Simulation summary

| Compound | Space group | System | experimental value | Method | Remark | Result |
|---|---|---|---|---|---|---|
| ordered Hf$_{0.5}$Zr$_{0.5}$SeTe | C2/m, No. 12 | (100)-plane biaxial strain: -2.4% | - | MS-PBEl | - | electronic density of states near the Fermi level (within about 0.2 eV) 0.173 states/eV per atom |
| SrAuIn$_2$Ge | I4mm, No. 107 | - | - | SevenNet-l3i5 (machine-learned potential) | - | lowest zone-center optical phonon frequency (negative if imaginary) 33.35 cm-1 |
| Cu$_2$SnS$_3$ | Imm2, No. 44 | - | - | HSE06 | doubtful | calculated smallest direct gap 0.598 eV |
| BaScSiF | P4/nmm, No. 129 | (100)-plane biaxial strain: +0.75% | - | HSE06 | - | lowest zone-center optical phonon frequency (negative if imaginary) 57.99 cm-1 |
| TiNiCuZn | F-43m, No. 216 | - | - | r²SCAN+rVV10 | - | electronic density of states near the Fermi level (within about 0.2 eV) 0.750 states/eV per atom; average v$_F$ 3.131 10⁵ m/s |
| CaIrO3-type MgGeO$_3$ | - | +2.25% strain along the [010] axis, no transverse cell relaxation | unstrained MgGeO3 (R-3): highest zone-centre phonon 719 cm⁻¹ (powder, 293 K, Raman spectroscopy) | r2SCAN | without LO-TO splitting | highest optical phonon frequency at Γ 742 cm-1 |
| W$_4$CuGa | I422, No. 97 | - | - | PBEsol | - | electronic density of states near the Fermi level (within about 0.2 eV) 0.590 states/eV per atom; Voigt–Reuss–Hill shear modulus 85.48 GPa; modulus of elasticity (Hill average) 231.8 GPa; C$_{11}$ 360.6 GPa; C$_{12}$ 255.7 GPa; C$_{13}$ 200.5 GPa |
| Ge$_3$In$_2$S$_6$ | R3m, No. 160 | - | - | r²SCAN+rVV10 | without LO-TO splitting | highest optical phonon frequency at Γ 333 cm-1 |
| ordered Hf$_{0.5}$Zr$_{0.25}$Ti$_{0.25}$O$_2$ | Imm2, No. 44 | - | - | PBEsol | - | incompressibility 222 GPa |
| GeSSe | P2$_1$/c, No. 14 | - | - | PET-OMAD-S+D3(BJ) (machine-learned potential) | - | incompressibility 22 GPa |
| TiHfSb | I4mm | - | - | vdW-DF3-opt2 | - | atomic volume 19.7 Å³/atom |
| NiCu4 | I4/m | - | - | AM05 | - | electronic density of states near the Fermi level (within about 0.2 eV) 0.422 states/eV per atom |
| Cu$_4$Ag$_4$Ge | I4/mmm, No. 139 | - | - | SevenNet-0 (machine-learned potential) | - | Voigt–Reuss–Hill shear modulus 19.44 GPa; modulus of elasticity (Hill average) 54.93 GPa; C$_{11}$ 139.2 GPa; C$_{12}$ 85.01 GPa; C$_{13}$ 94.00 GPa; C$_{33}$ 124.5 GPa |
| LiCuGa$_2$Se$_4$ | I-4, No. 82 | uniaxially strained by +1.5% along [110] | - | HSE06 | - | calculated energy band gap 2.08 eV |
| ScIn2N3 | P-3m1 | -1% biaxial strain in the (0001) plane | - | PBEsol | - | lowest zone-center optical phonon frequency (negative if imaginary) 109.0 cm-1; mean κ$_{lat}$ (T = 300 K) 12.29 W/m·K; phonon thermal conductivity perpendicular to the c-axis at 300 K 12.85 W/m·K; phonon thermal conductivity along the c-axis at 300 K 11.18 W/m·K; average κ$_L$ at 300 K (isotopically pure) 12.30 W/m·K |
| InSeO3F | P21/m | - | - | r2SCAN | - | average electron effective mass 0.58 m0 |